MS-PBEl predicts that MgCdCo2Ni2In2 in P-4m2 (at 2 GPa) has a magnetic moment of 0.34 μB per atom. PBEsol predicts that Ag7Cu in Fm-3m has a density of 10.59 g/cm³, a mean distance to the nearest neighbour of 2.831 Å, a lattice constant a of 8.007 Å and a mean distance from the Ag site to its 12 nearest neighbours of 2.831 Å. vdW-DF3-opt2 gives ZrCo2Sb2 in P-3m1 a density of states within about 0.2 eV of the Fermi level of 0.800 states/eV per atom. HSE06 gives AuCs$_5$AsP in R$\bar{3}$m (R$\bar{3}$m ordered phase, 100% dissimilar pairs) a calculated band gap of 1.45 eV. BEEF-vdW gives Pd$_3$Pt$_2$Si$_4$ in P3m1 a density of states within about 0.2 eV of the Fermi level of 0.385 states/eV per atom. LDA gives ordered Ba$_{0.5}$Sr$_{0.5}$AgAs$_{0.5}$Sb$_{0.5}$ in Imm2 (remark: doubtful: it includes the strain energy of another functional's geometry) a formation energy of -0.81 eV per atom. r2SCAN predicts that Ni$_3$Pu in Pm$\bar{3}$m has a volume of 13.9 Å³ per atom. Measurements on Ni3Pu (R-3m) find a volume of 14.64 Å³/atom (diffraction). PET-OMat-S+D3(BJ) (machine-learned potential) gives ordered Cd$_{0.5}$Zn$_{0.5}$Se$_{0.25}$Te$_{0.75}$ in Pmm2 a formation energy of -0.41 eV per atom. r2SCAN predicts that ordered CdS$_{0.25}$Se$_{0.5}$Te$_{0.25}$ in Pmm2 (under 2 GPa pressure) has a volume of 28.4 Å³ per atom. GW (G0W0@r2SCAN) predicts that CdBa$_2$S$_3$ in Pnma has a calculated band gap of 3.27 eV. PET-OMat-S (machine-learned potential) predicts that AlIrTiCa in F$\bar{4}$3m has a shear modulus (Hill average) of 35.60 GPa, a Young's modulus (Hill average) of 97.02 GPa, an elastic constant C11 of 168.6 GPa, an elastic constant C12 of 92.06 GPa, an elastic constant C44 of 33.94 GPa and a Poisson's ratio (Hill average) of 0.362. PBEsol predicts that CoIrHfSc in F$\bar{4}$3m (ε$_{biax}$ = +2% in the (110) plane) has an orbital moment of the most magnetic element of 0.047 μB, an energy relative to the unstrained cell of 9.485 meV/atom and a mean in-plane stress, positive in tension of 4.806 GPa.